Simulation summary

klockmannite CuSe by r2SCAN -> formation energy -0.18 eV/atom; vs measured: formation enthalpy = -39.5 kJ/mol, or -0.205 eV/atom (298 K)
helvine (Mn4Be3Si3O12S) by r2SCAN+D3 (remark: D3 may have made this false) -> calculated band gap 3.42 eV
orthorhombic ScPrO3 by r2SCAN -> electronic permittivity 4.56
ilmenite BiNaO3 in R-3, No. 148 by HSE06+D3 -> formation energy -1.18 eV/atom
trigonal ZrLi2F6 by r2SCANh -> formation energy -3.73 eV/atom
brownmillerite-type Fe2Ca2O5 by BLYP (remark: in its own antiferromagnetic order) -> net magnetic moment 0.00 μB/atom
GaF3 in R-3c, No. 167 by optB86b-vdW -> lattice constant a 4.903 Å, lattice constant c 13.266 Å; vs measured: a = 5, c = 12.97 Å (VF3 type)
RhCeAs in Pnma, No. 62 by revTPSS, Reuss's bound, as under hydrostatic pressure -> bulk modulus 103 GPa; vs measured: bulk modulus = 70 GPa (250 K, synchrotron powder XRD in a diamond anvil cell to 2.5 GPa)